Simulation summary

At the LDA (VWN) level, HfSiO4 (space group Cmmm, orthorhombic) shows a computed electronic band gap of 1.8 eV. Measurements on HfSiO4 (amorphous) find a band gap of 6.0 eV. At the DFT (PBE) level, Hf4Mo2CN5 (space group P-3m1, trigonal) shows a computed electronic band gap of 0.0 eV. At the DFT (PBEsol) level, Mg4SSe3 (space group Cm, monoclinic) (Cm ordered phase, 46% dissimilar pairs) shows a computed electronic band gap of 2.6 eV. According to DFT (r2SCAN), Ba2PbTi3O9 (space group P4/mmm, tetragonal) (at 5 GPa) has a computed electronic band gap of 2.3 eV. At the GLLB-SC level, Hf3ZrO8 (space group P-4m2) shows a computed electronic band gap of 7.6 eV. At the PBEsol0 level, MgZnO2 (space group P-4m2, tetragonal) (ε_biax = -1% in the (001) plane) shows a computed electronic band gap of 4.4 eV. Experiment gives Mg0.5Zn0.5O (alloy) a band gap of 4.5 eV (film, metastable solid solution). At the PBEsol+U level, LaVO3 (space group R-3c, rhombohedral) (in the LaNiO3 lattice) shows a computed electronic band gap of 0.0 eV. In the lab, unstrained LaVO3 (perovskite, Pnma) shows an optical gap of 1.0 eV (approximate value). According to PW91, InAlAsSb (space group Pmm2, orthorhombic) (ε_biax = +2.4% in the (001) plane) (remark: doubtful: the gap is so narrow that the bands may be crossed or inverted) has a computed electronic band gap of 0.1 eV. At the DFT (PBEsol) level, Au7Zn (space group P2/m, monoclinic) (uniaxial [010] strain of +1.5%) shows a computed electronic band gap of 0.0 eV. According to DFT (r2SCAN), Mo2S2SeTe (space group P3m1, trigonal) has a computed electronic band gap of 0.4 eV. According to HSE06@PBE, MgZn3O4 (space group Cc, monoclinic) has a computed electronic band gap of 3.1 eV. When MgZn3O4 (alloy, P63mc) is measured, the band gap is 3.83 eV (film, optical absorption). According to DFT (LDA), Hf3Ti5Si8 (space group Pmm2, orthorhombic) (at 5 GPa) has a computed electronic band gap of 0.0 eV.